Calculated properties

[r2SCAN meta-GGA] MgZnO2 (space group Pmc2_1), neutral point defect v_Mg (site 1 of 2), periodic cell with 32 atoms: theoretical largest energy gap near the Fermi level = 1.783 eV, theoretical ε(lowest unoccupied) − ε(highest occupied) = 0.000 eV [observed: Mg0.5Zn0.5O (alloy): band gap 4.5 eV (film, metastable solid solution)]
[WC] hexagonal La2O3 (space group P-3m1), Si substituting for O (6-fold site), 16.7% Si: theoretical largest energy gap near the Fermi level = 0.770 eV, theoretical ε(lowest unoccupied) − ε(highest occupied) = 0.000 eV [observed: undoped La2O3 (P-3m1): band gap 5.4 eV (single crystal, optical absorption edge)]
[DD-r2SCANH] In2GaAl3P6 (space group Pm), neutral point defect v_Al (site 1 of 3), periodic cell with 24 atoms: theoretical largest energy gap near the Fermi level = 1.201 eV, theoretical ε(lowest unoccupied) − ε(highest occupied) = 0.000 eV, net spin magnetic moment per cell = 1 μB, maximum local spin moment = 0.455 μB
[HSE06 hybrid DFT] zinc-blende boron monophosphide (space group F-43m), point defect Te_B, substituted fraction x = 1/27 (remark: doubtful): theoretical largest energy gap near the Fermi level = 0.759 eV, net spin magnetic moment per cell = 0.250 μB, maximum local spin moment = 0.038 μB [observed: undoped BP (F-43m): band gap 2.0 eV (300 K)]
[DFT-LDA] Ag2CdGeS4 (space group Pmn21), Br substituting for S (site 2 of 3), 1 in 16 (remark: doubtful): theoretical largest energy gap near the Fermi level = 0.450 eV [observed: undoped Ag2CdGeS4 (orthorhombic): band gap 2.32 eV]
[HSE06 hybrid DFT] 3R beta-CuCNS, point defect Ge_N, substituted fraction x = 1/13: theoretical largest energy gap near the Fermi level = 1.743 eV, net spin magnetic moment per cell = 1 μB, maximum local spin moment = 0.165 μB [observed: CuCNS (β, R3m): optical gap 3.6 eV (p-type, absorption edge at 345 nm, diffuse reflectance)]
[HSE06 hybrid DFT] In2AlP3 (space group C2), point defect Ru_In (site 2 of 3), substituted fraction x = 1/16 (remark: doubtful): theoretical largest energy gap near the Fermi level = 0.681 eV
[DD-PBE0] HfSn2GeO8 (space group P-4m2), point defect S_O (next to 1 Hf and 2 Sn), substituted fraction x = 1/16: theoretical largest energy gap near the Fermi level = 3.358 eV, theoretical ε(lowest unoccupied) − ε(highest occupied) = 3.358 eV
[rVV10] PdSe6Br2 (space group P-1), neutral point defect v_Se (site 2 of 3), periodic cell with 27 atoms: theoretical largest energy gap near the Fermi level = 0.438 eV, theoretical ε(lowest unoccupied) − ε(highest occupied) = 0.438 eV
[WC] Mg2CdHgTe4 (space group I-4), As substituting for Te, 1 in 16: theoretical largest energy gap near the Fermi level = 1.106 eV, theoretical ε(lowest unoccupied) − ε(highest occupied) = 0.000 eV
[HSE06 hybrid DFT] AcFBrI, two-dimensional crystal: theoretical largest energy gap near the Fermi level = 4.722 eV, theoretical ε(lowest unoccupied) − ε(highest occupied) = 4.722 eV
[HSE06 hybrid DFT] pyrite-type cobalt phosphosulphide, point defect O_S, substituted fraction x = 1/8: theoretical largest energy gap near the Fermi level = 1.907 eV, theoretical ε(lowest unoccupied) − ε(highest occupied) = 1.907 eV [observed: undoped CoPS (pyrite-type derivative, tetragonal): band gap 0.4 eV (298 K)]
[DFT (PBEsol)] LiNbO3-type zinc tin trioxide (space group R3c), point defect Ca_Sn, substituted fraction x = 1/8: theoretical largest energy gap near the Fermi level = 1.346 eV, theoretical ε(lowest unoccupied) − ε(highest occupied) = 0.000 eV [observed: undoped ZnSnO3 (R3c): band gap 3.4 eV]
[r2SCAN meta-GGA] KNa2AsS4 (space group I-42m), neutral point defect As_Na, periodic cell with 32 atoms: theoretical largest energy gap near the Fermi level = 1.241 eV, theoretical ε(lowest unoccupied) − ε(highest occupied) = 0.930 eV
[HSE06 hybrid DFT] Cu2CdO4 (space group I4_1/a), point defect N_O, substituted fraction x = 1/16: theoretical largest energy gap near the Fermi level = 1.795 eV, theoretical ε(lowest unoccupied) − ε(highest occupied) = 1.795 eV, net spin magnetic moment per cell = 1 μB, maximum local spin moment = 0.757 μB
[PBEsol0] AsSe2 (space group C2/m): theoretical largest energy gap near the Fermi level = 1.568 eV, theoretical ε(lowest unoccupied) − ε(highest occupied) = 1.568 eV